First-principles data

According to SevenNet-l3i5 (machine-learned potential), W4NbMo3 (space group Cm) has a shear modulus (Hill average) of 68.41 GPa, a Young's modulus (Hill average) of 189.4 GPa, a highest zone-centre vibration of the computed cell of 217.0 cm⁻¹, an energy of mixing from WMo and WNb in the P21/m structure of 4.504 meV/atom, a Poisson's ratio (Hill average) of 0.384 and a longitudinal speed of sound in a polycrystal of 5.051 km/s.
According to r2SCAN, Ba4BiP3O10 (space group P1) has a shear modulus (Hill average) of 21.69 GPa, a Young's modulus (Hill average) of 57.35 GPa, a Poisson's ratio (Hill average) of 0.322, a longitudinal speed of sound in a polycrystal of 3.956 km/s, a transverse speed of sound in a polycrystal of 2.028 km/s and an elastic Debye temperature of 259.6 K.
At the PBEsol level, KAuS2 (space group Pmmm) shows a shear modulus (Hill average) of 9.35 GPa, a Young's modulus (Hill average) of 25.27 GPa, a Poisson's ratio (Hill average) of 0.351, a longitudinal speed of sound in a polycrystal of 2.899 km/s and a transverse speed of sound in a polycrystal of 1.391 km/s.
At the PET-OMat-S (machine-learned potential) level, SrMgAgSn2 (space group I-4m2) shows a shear modulus (Hill average) of 20.75 GPa, a Young's modulus (Hill average) of 53.41 GPa, an elastic constant C11 of 64.51 GPa, an elastic constant C12 of 24.49 GPa, an elastic constant C13 of 29.05 GPa and an elastic constant C33 of 86.03 GPa.
According to PBEsol, Au2O3 (space group Fdd2) has a shear modulus (Hill average) of 42.43 GPa, a Young's modulus (Hill average) of 111.4 GPa, a Poisson's ratio (Hill average) of 0.312, a longitudinal speed of sound in a polycrystal of 3.728 km/s, a transverse speed of sound in a polycrystal of 1.947 km/s and an elastic Debye temperature of 275.0 K.
At the r2SCAN level, Al2O3 (space group R-3) shows a shear modulus (Hill average) of 143.3 GPa, a Young's modulus (Hill average) of 351.0 GPa, an elastic constant C11 of 497.0 GPa, an elastic constant C12 of 135.1 GPa and an elastic constant C13 of 78.03 GPa. As measured, Al2O3 (R-3c) has a Young's modulus of 390 GPa (99.5% Al2O3 ceramic). As measured, Al2O3 (phase not stated) has a shear modulus of 152 GPa (ceramic, 298 K, 99.5% Al2O3).
According to PBEsol, Mg2Sc6BO (space group Fm-3m) has a shear modulus (Hill average) of 35.18 GPa, a Young's modulus (Hill average) of 91.98 GPa, an elastic constant C11 of 102.6 GPa, an elastic constant C12 of 68.15 GPa, an elastic constant C44 of 56.56 GPa and a Poisson's ratio (Hill average) of 0.307.
At the MACE-MPA-0 (machine-learned potential) level, VNiGa (space group I4mm) shows a shear modulus (Hill average) of 69.14 GPa, a Young's modulus (Hill average) of 180.7 GPa, an elastic constant C11 of 223.1 GPa, an elastic constant C12 of 106.1 GPa, an elastic constant C13 of 133.8 GPa and an elastic constant C33 of 211.7 GPa.
At the MACE-MPA-0 (machine-learned potential) level, CuInSiO4 (space group Imma) shows a shear modulus (Hill average) of 49.23 GPa, a Young's modulus (Hill average) of 130.6 GPa, a Poisson's ratio (Hill average) of 0.327, a longitudinal speed of sound in a polycrystal of 5.893 km/s, a transverse speed of sound in a polycrystal of 2.989 km/s and an elastic Debye temperature of 440.1 K.
According to GFN1-xTB (tight binding), In3Al2P4N (space group R3m) has a shear modulus (Hill average) of 21.28 GPa, a Young's modulus (Hill average) of 57.68 GPa, an elastic constant C11 of 89.01 GPa, an elastic constant C12 of 55.83 GPa, an elastic constant C13 of 45.90 GPa and an elastic constant C33 of 127.4 GPa.
At the PBEsol level, Sc3Ni2Zn (space group P4/mmm) shows a shear modulus (Hill average) of 48.72 GPa, a Young's modulus (Hill average) of 126.7 GPa, an elastic constant C11 of 167.4 GPa, an elastic constant C12 of 83.82 GPa, an elastic constant C13 of 72.95 GPa and an elastic constant C33 of 158.1 GPa.
At the PBE0-1/3 level, Co4As3PSeS3 (space group R3) shows a shear modulus (Hill average) of 129.3 GPa, a Young's modulus (Hill average) of 297.0 GPa, an elastic constant C11 of 306.7 GPa, an elastic constant C12 of 50.55 GPa, an elastic constant C13 of 65.51 GPa and an elastic constant C33 of 289.6 GPa.
According to r2SCAN, CrCo2 (space group Immm) (remark: doubtful) has a shear modulus (Hill average) of 89.58 GPa, a Young's modulus (Hill average) of 211.6 GPa, a highest zone-centre vibration of the computed cell of 281.9 cm⁻¹, a Poisson's ratio (Hill average) of 0.181, a longitudinal speed of sound in a polycrystal of 5.204 km/s and a transverse speed of sound in a polycrystal of 3.248 km/s.
At the PET-OMAD-S+D3(BJ) (machine-learned potential) level, Zn5Se2S2Te (space group Imm2) shows a shear modulus (Hill average) of 28.53 GPa, a Young's modulus (Hill average) of 75.24 GPa, a highest zone-centre vibration of the computed cell of 332.8 cm⁻¹, an energy of mixing from Zn5Se4Te and Zn5S4Te in the Imm2 structure of 3.479 meV/atom, a Poisson's ratio (Hill average) of 0.319 and a longitudinal speed of sound in a polycrystal of 4.513 km/s.
At the PET-OMAD-S (machine-learned potential) level, CuYGe (space group P6_3mc) shows a shear modulus (Hill average) of 54.70 GPa, a Young's modulus (Hill average) of 136.4 GPa, an elastic constant C11 of 189.7 GPa, an elastic constant C12 of 61.93 GPa, an elastic constant C13 of 65.78 GPa and an elastic constant C33 of 92.54 GPa.
According to PET-MAD-S 1.6 (machine-learned potential), Cu3VS3Se (space group R3m) has a shear modulus (Hill average) of 24.92 GPa, a Young's modulus (Hill average) of 63.15 GPa, an elastic constant C11 of 74.86 GPa, an elastic constant C12 of 25.84 GPa, an elastic constant C13 of 33.34 GPa and an elastic constant C33 of 71.45 GPa.
At the PET-OMAD-S (machine-learned potential) level, HfTi5C3 (space group P31m) shows a shear modulus (Hill average) of 80.94 GPa, a Young's modulus (Hill average) of 203.0 GPa, an elastic constant C11 of 319.4 GPa, an elastic constant C12 of 66.39 GPa, an elastic constant C13 of 46.59 GPa and an elastic constant C33 of 284.8 GPa.
According to PET-OMAD-S (machine-learned potential), Sc2InAlN4 (space group Cmmm) has a shear modulus (Hill average) of 132.6 GPa, a Young's modulus (Hill average) of 326.5 GPa, a Poisson's ratio (Hill average) of 0.231, a longitudinal speed of sound in a polycrystal of 8.295 km/s, a transverse speed of sound in a polycrystal of 4.904 km/s and an elastic Debye temperature of 731.0 K.
At the PET-OMAD-S (machine-learned potential) level, CaYGe2 (space group Amm2) shows a shear modulus (Hill average) of 42.99 GPa, a Young's modulus (Hill average) of 105.9 GPa, a Poisson's ratio (Hill average) of 0.232, a longitudinal speed of sound in a polycrystal of 4.955 km/s, a transverse speed of sound in a polycrystal of 2.928 km/s and an elastic Debye temperature of 341.1 K.
At the vdW-DF level, pseudocubic Si3P4 (space group P-43m) shows a shear modulus (Hill average) of 52.63 GPa, a Young's modulus (Hill average) of 123.9 GPa, an elastic constant C11 of 115.2 GPa, an elastic constant C12 of 38.44 GPa and an elastic constant C44 of 65.02 GPa.
According to PET-OMat-S (machine-learned potential), La3ScS (space group Pm-3m) has a shear modulus (Hill average) of 23.28 GPa, a Young's modulus (Hill average) of 59.37 GPa, an elastic constant C11 of 99.09 GPa, an elastic constant C12 of 16.51 GPa, an elastic constant C44 of 15.55 GPa and a Poisson's ratio (Hill average) of 0.275.
According to SevenNet-0 (machine-learned potential), Sc2ZnTiO6 (space group R-3) has a shear modulus (Hill average) of 60.70 GPa, a Young's modulus (Hill average) of 159.4 GPa, an elastic constant C11 of 260.2 GPa, an elastic constant C12 of 137.8 GPa, an elastic constant C13 of 74.31 GPa and an elastic constant C33 of 209.6 GPa.
At the PET-OMat-S (machine-learned potential) level, HfZr2Co6Sn3 (space group Immm) shows a shear modulus (Hill average) of 83.32 GPa, a Young's modulus (Hill average) of 209.8 GPa, a Poisson's ratio (Hill average) of 0.259, a longitudinal speed of sound in a polycrystal of 5.176 km/s, a transverse speed of sound in a polycrystal of 2.950 km/s and an elastic Debye temperature of 391.7 K.
At the PBEsol level, CsTlK2I4 (space group P2/m) shows a shear modulus (Hill average) of 5.63 GPa, a Young's modulus (Hill average) of 14.72 GPa, a Poisson's ratio (Hill average) of 0.307, a longitudinal speed of sound in a polycrystal of 2.193 km/s and a transverse speed of sound in a polycrystal of 1.157 km/s.
According to PET-OMAD-S (machine-learned potential), LaNiC2 (space group Amm2) has a shear modulus (Hill average) of 84.88 GPa, a Young's modulus (Hill average) of 212.4 GPa, a Poisson's ratio (Hill average) of 0.251, a longitudinal speed of sound in a polycrystal of 6.138 km/s, a transverse speed of sound in a polycrystal of 3.537 km/s and an elastic Debye temperature of 490.4 K. In experiments on LaNiC2 (Amm2), the Debye temperature is 445 K (orthorhombic Amm2, calorimetric, low-temperature specific heat).
According to PBEsol, Cd7S2Se2Te3 (space group R3m) has a shear modulus (Hill average) of 14.68 GPa, a Young's modulus (Hill average) of 39.97 GPa, an elastic constant C11 of 71.31 GPa, an elastic constant C12 of 37.53 GPa, an elastic constant C13 of 33.95 GPa and an elastic constant C33 of 78.35 GPa.
According to MACE-MPA-0 (machine-learned potential), V4AuGa (space group Cmmm) has a shear modulus (Hill average) of 51.33 GPa, a Young's modulus (Hill average) of 137.3 GPa, a Poisson's ratio (Hill average) of 0.338, a longitudinal speed of sound in a polycrystal of 4.845 km/s, a transverse speed of sound in a polycrystal of 2.399 km/s and an elastic Debye temperature of 328.0 K.
According to Stillinger-Weber (force field), Zn3CdSeS2Te (space group Cm) has a shear modulus (Hill average) of 35.18 GPa, a Young's modulus (Hill average) of 91.30 GPa, a highest zone-centre vibration of the computed cell of 425.2 cm⁻¹, an energy of mixing from Zn4SeS2Te and Cd4SeS2Te in the Cm structure of -15.80 meV/atom, a Poisson's ratio (Hill average) of 0.298 and a longitudinal speed of sound in a polycrystal of 4.942 km/s.
According to PET-OMat-S (machine-learned potential), CsRb3Se2 (space group P-4m2) has a shear modulus (Hill average) of 5.72 GPa, a Young's modulus (Hill average) of 15.01 GPa, an elastic constant C11 of 21.30 GPa, an elastic constant C12 of 11.00 GPa, an elastic constant C13 of 7.96 GPa and an elastic constant C33 of 23.54 GPa.
According to PET-OMAD-S (machine-learned potential), MgPb2S3 (space group Immm) has a shear modulus (Hill average) of 32.04 GPa, a Young's modulus (Hill average) of 81.24 GPa, a Poisson's ratio (Hill average) of 0.268, a longitudinal speed of sound in a polycrystal of 3.964 km/s, a transverse speed of sound in a polycrystal of 2.233 km/s and an elastic Debye temperature of 259.9 K.
At the SevenNet-0 (machine-learned potential) level, Hg2SnSiBi4 (space group I-4) shows a shear modulus (Hill average) of 4.57 GPa, a Young's modulus (Hill average) of 13.05 GPa, an elastic constant C11 of 36.51 GPa, an elastic constant C12 of 28.58 GPa, an elastic constant C13 of 26.92 GPa and an elastic constant C33 of 35.27 GPa.
According to MACE-MPA-0 (machine-learned potential), MoMnAl (space group I4mm) has a shear modulus (Hill average) of 80.45 GPa, a Young's modulus (Hill average) of 212.2 GPa, an elastic constant C11 of 285.1 GPa, an elastic constant C12 of 150.5 GPa, an elastic constant C13 of 155.8 GPa and an elastic constant C33 of 262.0 GPa.